PBE gives Sn3Ge5 (No. 156) a volume of 28.4 Å³/atom. r2SCAN gives rock-salt BaS a volume of 33.1 Å³/atom. Measurements on BaS (Fm-3m) find a volume of 32.58 Å³/atom (diffraction). PBE gives Fe3CoB4 (No. 6) ((010) in-plane biaxial strain of -2.4%) a volume of 7.7 Å³/atom. PET-MAD-S 1.6 (machine-learned potential) gives dhcp Al (No. 194) (starting from the P63/mmc structure) a volume of 16.0 Å³/atom. Measurements on Al (Fm-3m) find a volume of 16.41 Å³/atom (diffraction). PBEsol gives Si3Ge7C2 (No. 8) a volume of 18.3 Å³/atom. PBEsol predicts that W3MoO12 (P4mm) (+2% biaxial strain in the (001) plane) has a volume of 14.3 Å³/atom. PET-OMat-S+D3(BJ) (machine-learned potential) predicts that pyrite-type RuS2 (Pa-3) (started as P1) has a volume of 14.6 Å³/atom. As measured, RuS2 (Pa-3) has a volume of 14.72 Å³/atom (diffraction). PBE gives Zn3Sn3As4 (No. 111) (at p = 2 GPa) a volume of 25.5 Å³/atom. SevenNet-0 (machine-learned potential) predicts that AlInS3 (No. 194) has a volume of 21.2 Å³/atom. LDA gives TaSiC2 (P3m1) (-3% uniaxial strain along [11-20]) a volume of 11.8 Å³/atom. PET-OMat-S (machine-learned potential) predicts that CrLaAsS (No. 129) has a volume of 23.7 Å³/atom. revTPSS gives AlSb (No. 63) a volume of 22.8 Å³/atom. Experiment gives AlSb (F-43m) a volume of 28.86 Å³/atom (diffraction). MACE-MPA-0 (machine-learned potential) predicts that Nb2TaC3 (No. 71) has a volume of 11.4 Å³/atom. PBEsol predicts that OsMg2H6 (No. 225) has a volume of 8.0 Å³/atom. PET-MAD-S 1.6+D3(BJ) (machine-learned potential) predicts that NaCuSe (P4/nmm) (+2.4% biaxial strain in the (110) plane) has a volume of 18.5 Å³/atom. Experiment gives unstrained NaCuSe (P4/nmm) a volume of 19.11 Å³/atom (diffraction). PBE gives CaB2SnO6 (R-3) a volume of 11.3 Å³/atom. Experiment gives CaB2SnO6 (R-3) a volume of 10.96 Å³/atom (diffraction). PBEsol gives Sn6CoAu5 (No. 164) a volume of 21.3 Å³/atom. MACE-MPA-0 (machine-learned potential) gives HfY2BaO6 (No. 155) a volume of 15.7 Å³/atom. r2SCAN gives HgMgSe2 (No. 160) a volume of 27.9 Å³/atom. PBE predicts that SnC (No. 186) (uniaxial strain ∥ [1-100]: -1.6%) has a volume of 16.3 Å³/atom. PBE gives Ti2CaPbO6 (No. 121) a volume of 12.1 Å³/atom. PBEsol predicts that HgMgTe2 (No. 156) has a volume of 33.9 Å³/atom. PET-OMat-S (machine-learned potential) predicts that AlSc2YN4 (No. 69) has a volume of 11.8 Å³/atom. SevenNet-0 (machine-learned potential) gives cubic NbC a volume of 11.4 Å³/atom. When NbC (Fm-3m) is measured, the volume is 11.16 Å³/atom (diffraction).